With BEEF-vdW, we obtain for ZrTiGe2Sb2 [P4mm] an enthalpy of formation of -0.46 eV per atom.
With WC, we obtain for palladium sulfide (PdS) [P4_2/mmc] a cell volume per atom of 18.6 Å3/atom. When PdS (P42/m) is measured, the volume is 17.08 Å³/atom (diffraction).
Calculations on Al2STe2 [Imm2] with HISS yield a conduction-band effective mass of 0.35 m_0.
Calculations on VCu5 [Cmmm] with GGA-PBEsol (remark: not the ground state) yield a theoretical electronic band gap of 0.00 eV.
Calculations on PbSnSSe [P2/m] with LAK yield a cell volume per atom of 28.8 Å3/atom.
Calculations on TiRuAl2 [P-6m2] with DFT-LDA yield an enthalpy of formation of -0.36 eV per atom.
Calculations on C54 TiGe2 [Fddd] (+0.5% biaxial strain in the (001) plane) with MS-PBEl yield a cell volume per atom of 15.9 Å3/atom. In experiments on unstrained TiGe2 (Fddd), the volume is 15.97 Å³/atom (diffraction).
Calculations on Ca4SnP [P4/mmm] with DFT-LDA yield an enthalpy of formation of -0.82 eV per atom.
With HSE06 hybrid DFT, we obtain for LaNiSi [I4_1md] a lowest Γ-point phonon frequency excluding acoustic modes (imaginary reported as negative) of 63.03 cm⁻¹.
Calculations on Cr3ReFe2Al2 [Fmmm] with r2SCAN meta-GGA yield an enthalpy of formation of 0.13 eV per atom.
Calculations on TiPt2S2Se4 [P3m1] with r2SCAN-L yield an average DOS within approximately ±0.2 eV of the Fermi level of 0.231 states/eV per atom.
With GGA-PBEsol, we obtain for Pd2CuSn4 [R-3m] (at 1 GPa) a cell volume per atom of 20.2 Å3/atom.
With HSE06 hybrid DFT, we obtain for Sc2Au3Zn [P-3m1] an enthalpy of formation of -0.70 eV per atom.
With SevenNet-0 (machine-learned potential), we obtain for CaPt6B2 [P6/mmm] a compression modulus of 159 GPa.
Calculations on M'-lutetium tantalate [P2/c] with PET-OMAD-S (machine-learned potential) yield a Voigt–Reuss–Hill shear modulus of 54.35 GPa, a VRH-averaged elastic modulus E of 142.1 GPa, a structural energy difference relative to the C2/c form of -22.45 meV atom⁻¹, an isotropic Poisson ratio (VRH) of 0.307, a polycrystalline P-wave velocity of 4.573 km/s and a polycrystalline transverse sound velocity of 2.414 km/s.
Calculations on BaEu4Y [P4/mmm] with PET-OMat-S (machine-learned potential) (remark: without LO-TO splitting) yield a highest Γ-point phonon frequency of 100 cm⁻¹.
Calculations on GaAsS4 [I-4] (at 4.5 GPa) with AM05 yield a cell volume per atom of 20.4 Å3/atom.
With HSEsol, we obtain for Y3Ge2 [R-3m] a theoretical electronic band gap of 0.00 eV.
With rSCAN, we obtain for RbAg2H2F [I4/mmm] a hole effective mass (harmonic mean over directions) of 0.245 m_0.
With AM05, we obtain for CZTS (Cu2ZnSnS4) [P-42c] a cell volume per atom of 19.9 Å3/atom. In experiments on Cu2ZnSnS4 (I-4), the volume is 20.02 Å³/atom (293 K, diffraction).
With MACE-MPA-0 (machine-learned potential), we obtain for kesterite Cu2ZnGeTe4 (-0.5% (001) biaxial strain) (remark: without LO-TO splitting) a highest Γ-point phonon frequency of 189 cm⁻¹.
Calculations on RaMgBiH [P3m1] with PET-MAD-S 1.6 (machine-learned potential) yield a lowest Γ-point phonon frequency excluding acoustic modes (imaginary reported as negative) of 54.73 cm⁻¹.
Calculations on WZnAl2 [I-4m2] with optPBE-vdW yield a cell volume per atom of 15.0 Å3/atom.
Calculations on ZrSi5N8 [R-3m] with GGA-PBEsol (remark: without LO-TO splitting) yield a highest Γ-point phonon frequency of 926 cm⁻¹.
With GGA-PBEsol, we obtain for FePt3 [P4/mmm] a magnetic moment of 0.00 Bohr magnetons per atom. Experimentally, Fe0.25Pt0.75 (alloy, Fm-3m) has a saturation moment per atom of 0.94 μB (4.2 K, magnetization).
With r2SCAN+D3(BJ), we obtain for tin disulfide (SnS2) [R-3m] a theoretical direct band gap of 2.008 eV. In experiments on SnS2 (P-3m1), the smallest direct gap is 2.88 eV (optical measurement).
With optPBE-vdW, we obtain for TiHfW2N4 [Pmm2] a magnetic moment of 0.04 Bohr magnetons per atom.
Calculations on TiNbGe [I4/mmm] with GGA-PBEsol yield a cell volume per atom of 16.6 Å3/atom.
Calculations on TiPd [P4/nmm] with GGA-PBEsol (remark: without LO-TO splitting) yield a highest Γ-point phonon frequency of 273 cm⁻¹.
With GGA-PBEsol, we obtain for Rb2Sr2AsSb [P4mm] a lowest Γ-point phonon frequency excluding acoustic modes (imaginary reported as negative) of 26.11 cm⁻¹.
Calculations on Sr2MnTeO6 [Fm-3m] with HSE12s (remark: not the ground state) yield a conduction-band effective mass of 0.34 m_0.
Calculations on K5AuBr4 [C2/m] with r2SCAN meta-GGA yield a static k value of 5.1.